{"compound": "SnGeO4", "space_group": "Pc", "system": "Al substituting for Ge, 1 in 4", "method": "PBE+D3(BJ)", "total spin magnetic moment of the cell [μ_B]": 1, "max. atomic spin moment ms [μ_B]": 0.362}
{"compound": "Sb4S5Se", "space_group": "P1", "system": "Sn substituting for Sb (site 2 of 4), 1 in 12", "method": "DFT (LDA)", "remark": "doubtful: it includes the strain energy of another functional's geometry", "substitution energy [eV]": -0.2}
{"compound": "SnPbO₂", "space_group": "P4/nmm", "system": "2D form, 2-layer-thick film", "method": "PBE+D3(BJ)", "cleaving energy [J/m^2]": 0.5}
{"compound": "Nb2AlC MAX phase", "space_group": "P63/mmc", "system": "(10-10) surface, 13.4 Å film", "method": "DFT (PBEsol)", "vacuum work function [eV]": 4.1}
{"compound": "Ga3Al2As2Sb3", "space_group": "Cm", "system": "neutral Sb-on-As antisite, 30-atom cell, from the pure elements", "method": "DFT (PBEsol)", "ΔEf [eV]": 0.4}
{"compound": "CoPdNi", "space_group": "P3m1", "method": "PET-OMat-S (machine-learned potential)", "bulk elastic modulus [GPa]": 182}
{"compound": "(1 0 0)-oriented B27 TiSi surface", "system": "9.7-Å-thick slab", "method": "PET-MAD-S 1.6 (machine-learned potential)", "γ_surf [J/m^2]": 2.7}
{"compound": "(1 1 0)-oriented rock-salt BaTe surface", "system": "5.0-Å-thick slab", "method": "PBE+D3", "γ_surf [J/m^2]": 0.5}
{"compound": "Ga₃PAs₂", "space_group": "Pmn2₁", "method": "WC", "remark": "doubtful: it includes the strain energy of another functional's geometry", "enthalpy of formation [eV per atom]": -0.3}
{"compound": "chalcopyrite SnZnAs₂", "space_group": "I4̄2d", "system": "S(As), with 6.25% sulfur", "method": "DFT (r2SCAN)", "length of lattice vector a [Å]": 5.878, "c [Å]": 11.75, "⟨dNN⟩ (dopant site, 4-fold coordination) [Å]": 2.548, "ΔV/V (per-atom volumes) [%]": 0.296}
{"compound": "ordered Sn₀.₂₅Si₀.₂₅Ge₀.₅", "space_group": "Pmm2", "system": "neutral Si(Ge) (next to 2 Ge and 2 Si), 32 atoms per supercell", "method": "HSEsol", "calculated HOMO-LUMO energy gap ΔEHL [eV]": 0.044}
{"compound": "WSiC₂", "space_group": "P3m1", "system": "N(C) (next to 4 Si), 1 out of 16", "method": "PET-MAD-S 1.6 (machine-learned potential)", "substitution energy [eV]": -1.6}
{"compound": "Al₇Co", "space_group": "P1̄", "system": "Ni(Co), 1 out of 4", "method": "DFT (PBEsol)", "length of lattice vector a [Å]": 2.819, "unit cell dimension b [Å]": 4.712, "c [Å]": 9.103, "⟨dNN⟩ (dopant site, 12-fold coordination) [Å]": 2.706, "ΔV/V (per-atom volumes) [%]": 0.292}
{"compound": "Ge₁₃Si", "space_group": "R3m", "system": "neutral v(Ge) (site 4 of 13), 42-atom host supercell, Ge-rich regime", "method": "DFT (LDA)", "remark": "doubtful: it includes the strain energy of another functional's geometry", "ΔEf [eV]": 2.5}
{"compound": "melonite (NiTe₂)", "method": "PET-OMat-S (machine-learned potential)", "mean atomic volume [Å³/atom]": 23, "measured": "volume 22.94 Å³/atom (diffraction)"}
{"compound": "Y₂SiGeO₇", "space_group": "Cm", "method": "DFT (PBEsol)", "average nearest-neighbor distance around Si (CN = 4) [Å]": 1.646, "average nearest-neighbor distance around Ge (CN = 4) [Å]": 1.749}
{"compound": "In₃P₂As", "space_group": "P3̄m1", "method": "LAK", "DOS near EF (about ±0.4 eV) [states/eV per atom]": 0.393}
{"compound": "HgS", "space_group": "P6₃mc", "system": "Bi(S) (site 1 of 2), +0.75% biaxial strain in the (0001) plane, 1/16 doping", "method": "MS2", "remark": "doubtful: the moment doesn't fit the electron count, so bands are partly filled on this k-mesh", "calculated HOMO-LUMO energy gap ΔEHL [eV]": 0.000}
{"compound": "Pd₂CaAs₂", "system": "(100)-oriented film, ~9 Å thick, indexed on the ordered crystal's axes, outermost As replaced by P", "method": "DFT (PBEsol)", "vacuum work function [eV]": 4.1}
{"compound": "ordered Ta₀.₂₅Nb₀.₇₅O₂", "space_group": "Cmmm", "method": "MACE-MPA-0 (machine-learned potential)", "remark": "without LO-TO splitting", "highest Γ-point phonon frequency [cm^-1]": 628}
{"compound": "(1 0 0)-oriented ordered Si₁.₅Ge₀.₅C surface", "space_group": "I4̄m2", "system": "8.1-Å-thick slab", "method": "PET-OMAD-S (machine-learned potential)", "γ_surf [J/m^2]": 1.4}
{"compound": "BeCo", "space_group": "Pm-3m", "method": "DFT (PBEsol)", "magnetic moment [Bohr magnetons per atom]": 0.2}
{"compound": "MgZnSe2", "space_group": "R-3m", "system": "Br substituting for Se, 1 in 26", "method": "optB88-vdW", "remark": "doubtful: it includes the strain energy of another functional's geometry", "substitution energy [eV]": -1.1}
{"compound": "(101̄0)-oriented AlCrTiC surface", "space_group": "P3̄m1", "system": "10.3-Å-thick slab", "method": "DFT (PBE)", "remark": "doubtful", "γ_surf [J/m^2]": 2.7}
{"compound": "ordered Ge₀.₇₅Sn₀.₂₅", "space_group": "P3m1", "system": "neutral Snᵢ, 32 atoms per supercell", "method": "RPBE", "DOS near EF (about ±0.4 eV) [states/eV per atom]": 0.186}
{"compound": "SnGeSi2O8", "space_group": "C2", "method": "SevenNet-0+D3(BJ) (machine-learned potential)", "bulk elastic modulus [GPa]": 16}
{"compound": "Ga4P2AsSb", "space_group": "R3m", "system": "Si substituting for As, 1 in 4", "method": "DFT (PBE)", "remark": "doubtful: it includes the strain energy of another functional's geometry", "substitution energy [eV]": 0.8}
{"compound": "A15 GaMo₃", "space_group": "Pm3̄n", "system": "Zn(Ga), with 25% zinc", "method": "DFT (PBE)", "DOS near EF (about ±0.4 eV) [states/eV per atom]": 0.465}
{"compound": "NbZrO₄", "space_group": "P4̄m2", "system": "neutral v(O) (next to 2 Zr), 24 atoms per supercell", "method": "DFT (PBE)", "remark": "doubtful", "DOS near EF (about ±0.4 eV) [states/eV per atom]": 0.460}
{"compound": "AlGaInAsSb₂", "space_group": "C222", "method": "MACE-MPA-0 (machine-learned potential)", "mean atomic volume [Å³/atom]": 24}
{"compound": "(1 1 0)-oriented rock-salt NaCl surface", "space_group": "Fm3̄m", "system": "15.8-Å-thick slab", "method": "LAK", "ionization potential [eV]": 6.7, "measured": "NaCl (Fm-3m): ionisation energy 9 eV"}
{"compound": "(0 0 1)-oriented B20 CrSi surface", "system": "9.1-Å-thick slab", "method": "DFT (PBEsol)", "remark": "doubtful", "vacuum work function [eV]": 4.4, "measured": "CrSi (P213): work function 3.47 eV (298 K)"}